r²SCAN+rVV10 run on NbIn31Sb32 (space group P-43m) finished: crystallographic density D_x = 5.66 g/cm³, decomposition energy ΔE_d (compound minus competing phases) = 34 meV atom⁻¹, E_coh = 2.96 eV atom⁻¹, electronic density of states at the Fermi level N(E_F) = 0.00 per eV per atom
r2SCAN run on Pa3Al (space group I4/mmm) finished: volume = 22.8 Å³ per atom
the study of a defect (r²SCAN+rVV10, against HSE06's band edges) run on monoclinic Sn₅Se₄ (space group P2₁/c), P interstitial finished: defect formation enthalpy at mid-gap E_F under the growth conditions most favourable to the defect = 1.07 eV, ΔE_f of the interstitial (E_F at mid-gap, μ of the pure element) = 0.95 eV
r2SCAN run on ZrTiC (space group C2/m) finished: surface energy γ of the lowest-energy face in its most stable termination at the carbon-rich limit = 1.73 J/m², C-rich-limit work function ϕ of the energetically favoured termination of the easiest-to-form face = 4.45 eV
r2SCAN run on orthorhombic BaY₂O₄ (barium yttrium oxide) (space group Pnma) finished: elongation of the crystal's equilibrium form = 1.11, flatness of the equilibrium crystal shape = 1.06, Wulff area fraction of the main facet family = 22 %, average surface energy γ_avg of the Wulff particle = 1.08 J/m², 5 nm particle formation energy = -3.450 eV atom⁻¹, sphericity of the Wulff shape = 0.93
r²SCAN+rVV10 run on Tl3GeTe3 (space group P-1) finished: elongation of the crystal's equilibrium form = 1.03, flatness of the equilibrium crystal shape = 1.079, Wulff area fraction of the main facet family = 19 %, average surface energy γ_avg of the Wulff particle = 0.26 J/m², 5 nm particle formation energy = -0.211 eV atom⁻¹, sphericity of the Wulff shape = 0.92
HSE06 run on monoclinic TaNb₂O₆ (space group P2₁/c) finished: theoretical band gap = 0.63 eV
r2SCAN run on orthorhombic CaYSi₂ (space group Amm2) finished: formation enthalpy = -0.71 eV atom⁻¹
r2SCAN run on tetragonal WBe₄Cd₃Sn₈P₁₆ (space group I4̄) finished: formation enthalpy = -0.14 eV atom⁻¹
r²SCANh run on tetragonal Mg₄VO₅ (space group I4/m) finished: theoretical minimum vertical gap between the valence and conduction bands = 3.15 eV, crystallographic density D_x = 4.03 g/cm³, decomposition energy ΔE_d (compound minus competing phases) = 9 meV atom⁻¹
r²SCAN+rVV10 run on monoclinic Na₁₂Cd₇In (space group Cm) finished: shear modulus = 8 GPa, elastic modulus = 21 GPa
r2SCAN run on Ca2ZnO3 (space group Cmc21) finished: volume = 14.7 Å³ per atom
r²SCAN+rVV10 run on hexagonal ScTaN₂ (space group P6₃/mmc) finished: total magnetic moment per atom = 0.00 μ_B/atom
r2SCAN run on monoclinic K₃BP₂ (space group C2/c), (1 1 1̄) slab finished: surface energy = 0.25 J/m²
r2SCAN run on tetragonal Cu₈Ag (space group I4/mmm), (3 0 1) slab finished: surface energy = 1.43 J/m²
the study of doping limits (r²SCAN, against HSE06's band edges) run on B3 beryllium selenide finished: n-type doping limit (E_CBM − E_F) = 0.38 eV, E_F − E_V at the p-type doping limit = -0.71 eV, max(n-type doping limit below CBM, p-type doping limit above VBM) = 0.38 eV
r2SCAN run on orthorhombic NaScHfO₄ (space group Pmc2₁) finished: shear modulus = 74 GPa, elastic modulus = 185 GPa
r2SCAN run on Hf2TiN3 (space group I4/mmm), interstitial Se finished: volume occupied by a single inserted Se atom = 25.6 Å^3, change in total magnetic moment of the cell on adding one Se atom = 0.00 μB
r2SCAN run on orthorhombic Na₂Te₂O₇ (space group Imma) finished: shear modulus = 81 GPa, elastic modulus = 196 GPa
r2SCAN run on La3Ga4 (space group Immm), (001) surface finished: work function Φ = 2.37 eV
r²SCAN+rVV10 run on orthorhombic SrNiSn₂ (space group Cmcm) finished: volume = 24.0 Å³ per atom
r²SCAN+rVV10 run on orthorhombic LaLuO₃ (lanthanum lutetium oxide) (space group Pnma) finished: volume = 14.6 Å³ per atom
r²SCAN+D4 run on Ta (space group Im-3m) finished: volume = 18.0 Å³ per atom; vs measured: volume 18.06 Å³/atom (diffraction)
r²SCAN+rVV10 run on monoclinic Ag₂CdSnSeS₃ (space group Cm) finished: formation enthalpy = -0.42 eV atom⁻¹